Simulation summary

When orthorhombic Ti2W5 (Fmmm, orthorhombic) (biaxially strained by -0.75% in the (001) plane) is calculated with r²SCAN, the longest Ti bond length in the first coordination shell is 2.769 Å and the strain perpendicular to the (001) plane is 0.649 %.
We ran SevenNet-l3i5 (machine-learned potential) on K2NaGeOF5 (I4mm) and found that its polycrystalline shear modulus in the Voigt-Reuss-Hill approximation is 21.90 GPa, its E_VRH is 54.91 GPa, its elastic constant C11 is 71.54 GPa, its elastic constant C12 is 29.00 GPa, its elastic constant C13 is 24.04 GPa and its elastic constant C33 is 46.66 GPa.
When tetragonal CoCuAuNi2 (P4mm, tetragonal) is calculated with r²SCAN, the mean atomic volume is 12 Å^3/atom.
When monoclinic Cu2CdPbS3Te (Cm, monoclinic) is calculated with PET-OMat-S (machine-learned potential), the formation energy is -0.3 eV atom⁻¹.
When hexagonal ordered In0.25Al0.75Te (P6_3mc, hexagonal) is calculated with PBEsol+D3(BJ), the mean atomic volume is 30 Å^3/atom.
When monoclinic ordered In0.6Al0.4P (C2/m, monoclinic) (biaxially strained by +1.2% in the (001) plane) is calculated with PET-OMat-S (machine-learned potential), the mean atomic volume is 19 Å^3/atom.
When orthorhombic Ba4TiRuO8 (Cmmm, orthorhombic) (uniaxially strained by -1% along [010]) is calculated with LDA, the D(E) averaged from about 0.4 eV below to about 0.4 eV above EF is 0.267 states/eV per atom, the spin polarisation in the vicinity of the Fermi level is -83.53 % and the largest on-site spin moment is 1.252 Bohr magnetons.
When cubic WCo12 (Im-3, cubic) is calculated with r²SCAN, the D(E) averaged from about 0.4 eV below to about 0.4 eV above EF is 0.982 states/eV per atom, the spin polarisation in the vicinity of the Fermi level is -70.03 % and the largest on-site spin moment is 1.797 Bohr magnetons.
We ran r²SCAN on monoclinic Fe3Co2Ni7 (C2, monoclinic) (biaxially strained by +2% in the (001) plane) and found that its D(E) averaged from about 0.4 eV below to about 0.4 eV above EF is 0.590 states/eV per atom, its spin polarisation in the vicinity of the Fermi level is -49.87 %, its largest on-site spin moment is 3.131 Bohr magnetons, its strain energy is 12.10 meV per atom and its mean in-plane normal stress in the tension-positive convention is 8.480 GPa.
When cubic AgFe4MnSe8 (F-43m, cubic) is calculated with PET-OMat-S (machine-learned potential) (remark: not the ground state; without LO-TO splitting), the ω_max(Γ) is 249 1/cm.
We ran r²SCAN on tetragonal CaMgZnSi2 (I-4m2, tetragonal) (fixed CaAgZnSi2 cell) and found that its elastic constant C33 is 166.4 GPa, its elastic constant C44 is 50.10 GPa, its Voigt-Reuss-Hill Poisson ratio ν_VRH is 0.265, its polycrystalline longitudinal elastic wave velocity vl is 6.549 km s⁻¹, its polycrystalline shear wave velocity is 3.705 km s⁻¹ and its elastic-constant Debye temperature TD is 464.7 K.
When monoclinic MnMoO4 (manganese molybdate) (C2/c, monoclinic) is calculated with HSE (remark: not the ground state), the net magnetization is 0.8 μB/atom.
We ran LDA on phi-AgIn2 (uniaxially strained by +1.5% along [001]) and found that its D(E) averaged from about 0.2 eV below to about 0.2 eV above EF is 0.373 states/eV per atom.
When cubic MnFe2Al (F-43m, cubic) is calculated with GGA-PBEsol (remark: not the ground state), the B0 is 135 GPa.
We ran r²SCAN on orthorhombic ordered AgGe0.5Si0.5Te2 (Fmm2, orthorhombic) (uniaxially strained by -1% along [001]) and found that its mean atomic volume is 31 Å^3/atom.
Experimentally, unstrained Ca3WO6 (P21/c) has a band gap of 3.6 eV (powder, diffuse reflectance). When double perovskite tricalcium tungstate (uniaxially strained by +1.2% along [100]) is calculated with MS2, the theoretical VBM–CBM gap is 3.3 eV.
We ran r²SCAN on monoclinic Au3AgSn3 (Cm, monoclinic) (biaxially strained by -1% in the (100) plane) and found that its D(E) averaged from about 0.2 eV below to about 0.2 eV above EF is 0.351 states/eV per atom, its strain energy is 1.137 meV per atom and its mean in-plane normal stress in the tension-positive convention is -0.878 GPa.
We ran GGA-PBEsol on monoclinic Co3Pd8 (C2/m, monoclinic) and found that its mean distance between the palladium site and the 12 closest atoms is 2.694 Å.
When rhombohedral Pd3SeS5 (R3, rhombohedral) is calculated with rev-vdW-DF2, the mean atomic volume is 18 Å^3/atom.
We ran GGA-PBEsol on monoclinic La5Ga4 (C2/m, monoclinic) (remark: without LO-TO splitting) and found that its ω_max(Γ) is 191 1/cm.
When Ca2LaInS4 (P2/m) (+2.4% biaxial strain in the (001) plane) is calculated with r²SCAN, the mean atomic volume is 26 Å^3/atom.
When BeSe2 (Pnnm) (at 2 GPa) is calculated with HSE, the cell parameter a is 4.833 Å, the b-axis lattice constant is 5.839 Å, the cell parameter along the c axis is 3.626 Å, the D_calc is 5.419 g/cc, the mean NN distance is 2.371 Å and the minimum first-shell distance around Se is 2.351 Å.
When rhombohedral Mo4ReS6Te4 (R3m, rhombohedral) (under 1 GPa) is calculated with r2SCAN+D3(BJ), the relative volume change is -2.119 %.
We ran SevenNet-0 (machine-learned potential) on PtAgCu6 (P4/mmm) and found that its mean atomic volume is 13 Å^3/atom.